DFT results

Q: What does EAM (force field) give for the Ti-Pt-Cu compound TiPt₂Cu (I4/mmm, No. 139)?
A: The shear modulus (Hill average) is 58.81 GPa, the Young's modulus (Hill average) is 161.2 GPa, the elastic constant C11 is 244.9 GPa, the elastic constant C12 is 184.5 GPa, the elastic constant C13 is 186.4 GPa and the elastic constant C33 is 264.7 GPa.

Task: estimate the PBEsol result for the Ti-Fe-Co-Ga compound TiFeCoGa (F4̄3m, No. 216).
Answer: lowest optical phonon at the zone centre (negative if imaginary) 245.9 cm⁻¹

Task: estimate the r²SCAN result for the lutetium zirconium nitride Lu₂ZrN₃ (P3̄m1, No. 164).
Answer: volume 12.8 Å³ per atom

Task: estimate the vdW-DF2 result for orthorhombic Ti₃Sn.
Answer: density of states within about 0.2 eV of the Fermi level 1.207 states/eV per atom

Q: What does LDA give for the barium iridium palladium oxide BaIrPdO₆ (P312, No. 149)?
A: The net magnetic moment is 0.28 μB per atom.

Q: What does evGW0@PBEsol give for SrPb4Se4S (Immm)?
A: The calculated band gap is 1.27 eV.

Task: estimate the PET-OMAD-S (machine-learned potential) result for the calcium tin lead telluride Ca₃Sn₂PbTe₆ (C2/m, No. 12) (biaxially strained by -0.5% in the (001) plane) (remark: without LO-TO splitting).
Answer: highest zone-center phonon frequency 171 cm⁻¹

Task: estimate the r²SCAN result for the Ti-Ni-Cu compound TiNiCu (I4mm, No. 107).
Answer: formation energy -0.31 eV per atom

Q: What does MACE-MPA-0 (machine-learned potential) give for CoGeSi (F4̄3m, No. 216)?
A: The bulk modulus is 158 GPa.

Q: What does PET-MAD-S 1.6 (machine-learned potential) give for Al6P5As (C222)?
A: The formation energy is -0.71 eV per atom.

Task: estimate the r²SCAN result for scheelite-type YVO₄ (I4₁/a, No. 88) (+2% [001] uniaxial strain).
Answer: static dielectric constant 15.7
Measurements on unstrained YVO4 (I41/amd) find a static permittivity of 11.03 (polycrystal, microwave TE01δ resonator).

Task: estimate the PET-OMat-S+D3(BJ) (machine-learned potential) result for the rubidium mercury scandium fluoride RbHgScF₆ (P312, No. 149).
Answer: volume 19.3 Å³ per atom

Task: estimate the PBEsol result for Be₄TeO₃ (P4̄3m, No. 215).
Answer: bulk modulus 130 GPa

Q: What does r2SCAN+SOC give for the zirconium oxide ZrO (P6̄2m, No. 189) (in the unit cell of TiO)?
A: The calculated band gap is 0.00 eV.

Q: What does PBEsol give for SrNb2O6 (C2/m)?
A: The shear modulus (Hill average) is 46.12 GPa, the Young's modulus (Hill average) is 119.2 GPa, the Poisson's ratio (Hill average) is 0.292, the longitudinal speed of sound in a polycrystal is 5.792 km/s and the transverse speed of sound in a polycrystal is 3.138 km/s.

Task: estimate the r2SCAN+rVV10 result for Sc4InN5 (I4/m).
Answer: hole mass (harmonic mean over directions) 0.457 m_e

Task: estimate the PET-OMAD-S+D3(BJ) (machine-learned potential) result for the bismuth aluminum selenide Bi₃AlSe₆ (R3m, No. 160).
Answer: elastic constant C44 27.69 GPa and Poisson's ratio (Hill average) 0.314

Task: estimate the HSE06 result for the Pt-Ga compound Pt₅Ga (C2/m, No. 12).
Answer: calculated band gap 0.00 eV

Task: estimate the PBEsol+DMFT result for ordered TiGa₀.₅Al₀.₅ (Fm3̄m, No. 225).
Answer: largest lasting moment of a d shell in the paramagnet 0.311 μB, largest instantaneous moment of a d shell 1.662 μB and mass enhancement of the quasiparticles 1.274

Q: What does HISS give for zinc-blende CuO (-2.4% [110] uniaxial strain) (remark: doubtful: the cells may differ in a second way, such as a distortion that only some of them made, so their differences needn't come from the stated change)?
A: The density of states within about 0.2 eV of the Fermi level is 0.369 states/eV per atom, the mean Fermi velocity is 4.881 10⁵ m/s, the energy relative to the unstrained cell is -30.68 meV/atom and the uniaxial stress, positive in tension is 13.44 GPa.

Task: estimate the HSE06 result for Sr2YAgS4 (P2/m) (on the lattice of Sr2YAgSe4).
Answer: calculated band gap 2.25 eV

Task: estimate the r²SCAN result for Sr2Nb2O7 (C2/m) (remark: without LO-TO splitting).
Answer: highest zone-center phonon frequency 868 cm⁻¹
In the lab, Sr2Nb2O7 (Cmc21) shows a highest zone-centre phonon of 864.9 cm⁻¹ (300 K, Raman scattering).

Q: What does r²SCAN give for the Sc-Cu-Ga compound Sc₂CuGa₃ (P3m1, No. 156)?
A: The density of states within about 0.2 eV of the Fermi level is 0.198 states/eV per atom, the Drude plasma energy (mean over directions) is 2.411 eV, the Drude plasma energy (in the basal plane) is 2.738 eV, the Drude plasma energy (along c) is 1.562 eV, the resistivity times mean free path, ρλ (mean over directions) is 41.69 10⁻¹⁶ Ω m² and the resistivity times mean free path, ρλ (in the basal plane) is 32.79 10⁻¹⁶ Ω m².

Q: What does HSE06 give for ordered Mg₀.₅Zn₀.₅S (Pmc2₁, No. 26)?
A: The calculated band gap is 3.91 eV.

Task: estimate the PBEsol result for the Nb-Ni compound Nb₃Ni₂ (I4/mmm, No. 139).
Answer: resistivity times mean free path, ρλ (in the basal plane) 7.187 10⁻¹⁶ Ω m², resistivity times mean free path, ρλ (along c) 16.55 10⁻¹⁶ Ω m² and Poisson's ratio (Hill average) 0.377

Q: What does PBEsol give for IrAsSe (P2₁3, No. 198)?
A: The static dielectric constant is 21.6.

Q: What does LDA give for Si3Sn (Pm-3m)?
A: The mean Fermi velocity is 10.83 10⁵ m/s.

Task: estimate the PBEsol+DMFT result for TiZnGa2 (P4/mmm).
Answer: calculated band gap 0.00 eV

Q: What does mBEEF give for the platinum aluminum gallium germanide Pt₄AlGa₃Ge₄ (P4̄3m, No. 215)?
A: The volume is 17.3 Å³ per atom.

Task: estimate the LAK result for the Ta-Au compound TaAu (P4/nmm, No. 129).
Answer: density of states within about 0.2 eV of the Fermi level 1.021 states/eV per atom and mean Fermi velocity 3.210 10⁵ m/s

Task: estimate the WC result for the Pt-Cu-Zn compound Pt₂CuZn (I4/mmm, No. 139).
Answer: density of states within about 0.2 eV of the Fermi level 0.368 states/eV per atom and mean Fermi velocity 7.673 10⁵ m/s

Q: What does PET-MAD-S 1.6 (machine-learned potential) give for In5Al2As4P3 (R3m) (+6.75% shear strain between [1-100] and [0001]) (remark: without LO-TO splitting)?
A: The highest zone-center phonon frequency is 429 cm⁻¹.